Simulation summary

Q: What does PBEsol give for ErSc3O6 [Pcca]?
A: The clamped-ion dielectric permittivity ε(∞) is 4.51, the minimum optical phonon frequency at q = 0 is 84 cm⁻¹, the max. Gamma-point phonon frequency (incl. LO/TO splitting) is 683 cm⁻¹ and the average polar-mode frequency ⟨ω⟩ is 323 cm⁻¹.

Task: estimate the r2SCAN result for RbNa3Mg4F12 [Cmcm].
Answer: clamped-ion dielectric permittivity ε(∞) 1.96, minimum optical vibrational frequency 55 cm⁻¹, max. Gamma-point phonon frequency (incl. LO/TO splitting) 591 cm⁻¹ and in-phase vibration frequency of Na and its periodic replicas 162 cm⁻¹

Q: What does r2SCAN give for RbSiF5 [R32]?
A: The clamped-ion dielectric permittivity ε(∞) is 1.83, the minimum optical phonon frequency at q = 0 is 68 cm⁻¹ and the max. Gamma-point phonon frequency (incl. LO/TO splitting) is 934 cm⁻¹.

Task: estimate the r2SCAN result for NaGaO2 [R-3m].
Answer: clamped-ion dielectric permittivity ε(∞) 3.30, minimum optical phonon frequency at q = 0 174 cm⁻¹ and max. Gamma-point phonon frequency (incl. LO/TO splitting) 627 cm⁻¹

Task: estimate the r2SCAN result for CaSn2N2 [P-3m1].
Answer: clamped-ion dielectric permittivity ε(∞) 8.77, minimum optical phonon frequency at q = 0 65 cm⁻¹, max. Gamma-point phonon frequency (incl. LO/TO splitting) 566 cm⁻¹ and average polar-mode frequency ⟨ω⟩ 307 cm⁻¹

Q: What does r2SCAN give for Na3NbO4 [Pmn21]?
A: The clamped-ion dielectric permittivity ε(∞) is 2.56, the minimum optical phonon frequency at q = 0 is 83 cm⁻¹, the max. Gamma-point phonon frequency (incl. LO/TO splitting) is 824 cm⁻¹ and the average polar-mode frequency ⟨ω⟩ is 278 cm⁻¹.

Task: estimate the r2SCAN result for Ga2S3 [Imm2].
Answer: clamped-ion dielectric permittivity ε(∞) 5.59
In experiments on Ga2S3 (γ, F-43m), the electronic permittivity is 5.8 (298 K, infrared reflectivity).

Q: What does r2SCAN give for Cs2LiLuCl6 [Fm-3m]?
A: The clamped-ion dielectric permittivity ε(∞) is 2.89.

Q: What does r2SCAN give for Bi2TeO4Br2 [I4/mmm]?
A: The clamped-ion dielectric permittivity ε(∞) is 6.64.

Task: estimate the HSE06 result for L-Mg2NF.
Answer: clamped-ion dielectric permittivity ε(∞) 3.34, minimum optical phonon frequency at q = 0 126 cm⁻¹ and max. Gamma-point phonon frequency (incl. LO/TO splitting) 703 cm⁻¹

Task: estimate the r2SCAN result for LuCuTe2 [P3m1].
Answer: clamped-ion dielectric permittivity ε(∞) 10.62

Q: What does r2SCAN give for K2NbO3F [I4mm]?
A: The clamped-ion dielectric permittivity ε(∞) is 3.47.

Q: What does r2SCAN give for BaSbO3 [P-1]?
A: The clamped-ion dielectric permittivity ε(∞) is 5.17, the minimum optical phonon frequency at q = 0 is 27 cm⁻¹, the max. Gamma-point phonon frequency (incl. LO/TO splitting) is 679 cm⁻¹ and the average polar-mode frequency ⟨ω⟩ is 94 cm⁻¹.

Q: What does HSE06 give for hexagonal La2O2S?
A: The clamped-ion dielectric permittivity ε(∞) is 4.61, the minimum optical vibrational frequency is 105 cm⁻¹ and the highest phonon frequency is 532 cm⁻¹.
In the lab, La2O2S (P-3m1) shows an electronic permittivity of 4.67.

Task: estimate the r2SCAN result for K3Au3P2 [R-3m].
Answer: clamped-ion dielectric permittivity ε(∞) 7.90

Task: estimate the r2SCAN result for titanite-type CaAlTaO5.
Answer: clamped-ion dielectric permittivity ε(∞) 3.66, minimum optical phonon frequency at q = 0 44 cm⁻¹, max. Gamma-point phonon frequency (incl. LO/TO splitting) 945 cm⁻¹, frequency of the softest polar mode 59 cm⁻¹ and static birefringence Δn(0) 4.03

Q: What does r2SCAN give for Cs2RbInF6 [Fm-3m]?
A: The clamped-ion dielectric permittivity ε(∞) is 2.17, the minimum optical phonon frequency at q = 0 is -52 cm⁻¹ and the max. Gamma-point phonon frequency (incl. LO/TO splitting) is 507 cm⁻¹.

Task: estimate the r2SCAN result for GeTaN3 [C2/m].
Answer: clamped-ion dielectric permittivity ε(∞) 8.26, minimum optical phonon frequency at q = 0 -37 cm⁻¹ and max. Gamma-point phonon frequency (incl. LO/TO splitting) 881 cm⁻¹

Q: What does r2SCAN give for CsSnBr3 [I4/mcm]?
A: The clamped-ion dielectric permittivity ε(∞) is 5.88.

Q: What does r2SCAN give for Na6ZrO5 [I4mm]?
A: The clamped-ion dielectric permittivity ε(∞) is 2.95, the minimum optical phonon frequency at q = 0 is 124 cm⁻¹ and the max. Gamma-point phonon frequency (incl. LO/TO splitting) is 657 cm⁻¹.

Q: What does r2SCAN give for Bi2O2S [Pnnm]?
A: The clamped-ion dielectric permittivity ε(∞) is 9.23, the minimum optical phonon frequency at q = 0 is 17 cm⁻¹, the max. Gamma-point phonon frequency (incl. LO/TO splitting) is 546 cm⁻¹ and the average polar-mode frequency ⟨ω⟩ is 45 cm⁻¹.

Q: What does r2SCAN give for BiGaO3 [Cm]?
A: The clamped-ion dielectric permittivity ε(∞) is 5.08, the minimum optical phonon frequency at q = 0 is 88 cm⁻¹, the max. Gamma-point phonon frequency (incl. LO/TO splitting) is 698 cm⁻¹ and the average polar-mode frequency ⟨ω⟩ is 110 cm⁻¹.

Task: estimate the HSE06 result for Li4WO5 [P-1].
Answer: clamped-ion dielectric permittivity ε(∞) 3.52, minimum optical phonon frequency at q = 0 64 cm⁻¹ and max. Gamma-point phonon frequency (incl. LO/TO splitting) 880 cm⁻¹

Q: What does r2SCAN give for tetragonal ZrO2?
A: The clamped-ion dielectric permittivity ε(∞) is 5.07, the minimum optical phonon frequency at q = 0 is 102 cm⁻¹, the max. Gamma-point phonon frequency (incl. LO/TO splitting) is 745 cm⁻¹ and the average polar-mode frequency ⟨ω⟩ is 112 cm⁻¹.
Experiment gives it an electronic permittivity of 4.9 (tetragonal, average over directions).